Computed values

| Crystal | Symmetry | Case | experiment | Functional | Remark | Result |
|---|---|---|---|---|---|---|
| Rb2AuCuSe2 | C2/m, No. 12 | - | - | r²SCAN | - | E_f -0.85 eV atom⁻¹ |
| InNbO4 | Pnc2, No. 30 | -1.2% (001) biaxial strain | - | DD-r2SCANH | - | computed min. direct gap 5.792 eV |
| Y2PdAg | P4/mmm, No. 123 | -2% (110) biaxial strain | - | LDA | - | E_strain 7.313 meV/atom; average of the two in-plane principal stresses (tension taken as positive) -2.824 GPa |
| TiMo2Ru | F-43m, No. 216 | under an applied pressure of 9 GPa | - | N12 | doubtful | electronic density of states near the Fermi level (within about 0.2 eV) 0.599 states/eV per atom |
| Ti2Rh2Co3Ni | Fmmm, No. 69 | - | - | PBEsol+DMFT | - | largest long-lived d-shell local moment in the paramagnetic state 0.450 μB; instantaneous d-shell moment (maximum over sites) 1.590 μB; ratio of the quasiparticle effective mass to the band mass 1.599 |
| PtAg3 | Pm-3m, No. 221 | ε_[001] = +1%, uniaxial | - | PBEsol | without LO-TO splitting | highest Γ-point phonon frequency 188 cm⁻¹ |
| TaVN | P31m, No. 157 | - | - | PBEsol | - | average volume per atom 11.7 Å³/atom |
| Al2BP3 | P3m1, No. 156 | under an applied pressure of 1.5 GPa | - | PBEsol | without LO-TO splitting | highest Γ-point phonon frequency 712 cm⁻¹ |
| Sr2Ag2AsPO8 | Amm2, No. 38 | +2% uniaxial deformation along [010], cell otherwise fixed | - | vdW-DF-cx | - | computed min. direct gap 2.361 eV |
| zinc blende BN | - | - | BN (hexagonal (h-BN), P63/mmc): smallest direct gap 6.45 eV (film, doped, 300 K, photocurrent excitation spectroscopy) | sX-LDA | - | computed min. direct gap 10.60 eV |
| W3Sn | Pm-3n, No. 223 | - | - | HSE06 | - | average volume per atom 16.6 Å³/atom |
| AcCuOTe | P4/nmm, No. 129 | +2% (001) biaxial strain | - | r²SCAN | - | unit cell dimension a 4.376 angstrom; cell length c 9.250 angstrom; density 8.139 g/cm3; mean NN distance 2.586 angstrom; minimum first-shell distance around Te 2.670 angstrom; maximum first-shell bond length around tellurium 2.670 angstrom |
| AuBSe2 | I-42d, No. 122 | - | - | MACE-MPA-0 (machine-learned potential) | without LO-TO splitting | highest Γ-point phonon frequency 453 cm⁻¹ |
| Pd2AgSn2 | P-3m1 | - | - | AM05 | - | average volume per atom 19.2 Å³/atom |
| La2W4Pb3SiC2 | I4mm, No. 107 | - | - | rev-vdW-DF2 | - | electronic density of states near the Fermi level (within about 0.4 eV) 0.630 states/eV per atom |
| cubic InN | - | +0.8% (001) biaxial strain | - | AM05 | - | lowest zone-center optical phonon frequency (negative if imaginary) 430.6 cm⁻¹ |
| BaAu2O4 | I4_1/a, No. 88 | ε_[001] = +2.4%, uniaxial | unstrained BaAu2O4 (I41/a): volume 15.14 Å³/atom (diffraction) | BEEF-vdW | - | average volume per atom 16.2 Å³/atom |
| Gd2Si2O7 | C2/m, No. 12 | +0.75% (100) biaxial strain | - | MACE-MPA-0 (machine-learned potential) | - | E_strain 0.909 meV/atom; average of the two in-plane principal stresses (tension taken as positive) 1.409 GPa |
| Pd7Cu | Fm-3m, No. 225 | - | - | r²SCAN | - | unit cell dimension a 7.749 angstrom; density 11.54 g/cm3; mean NN distance 2.740 angstrom |
| In3Ga2P2Sb3 | R3m, No. 160 | - | - | PBEsol | - | E_f -0.07 eV atom⁻¹ |
| Mg3Zn2S3Se2 | Cm | - | - | MACE-MPA-0 (machine-learned potential) | - | bulk modulus 56 GPa |
| TiNbCAs | P6_3mc, No. 186 | - | - | HSE06 | - | electronic density of states near the Fermi level (within about 0.2 eV) 0.191 states/eV per atom |
| Co2AgAl3 | P4/mmm | - | - | r²SCAN | - | bulk resistivity × MFP, c direction 11.27 10⁻¹⁶ Ω m² |
| RbKCaSnO4 | P2/m, No. 10 | - | - | optB88-vdW | - | electron effective mass m* 0.33 m_e |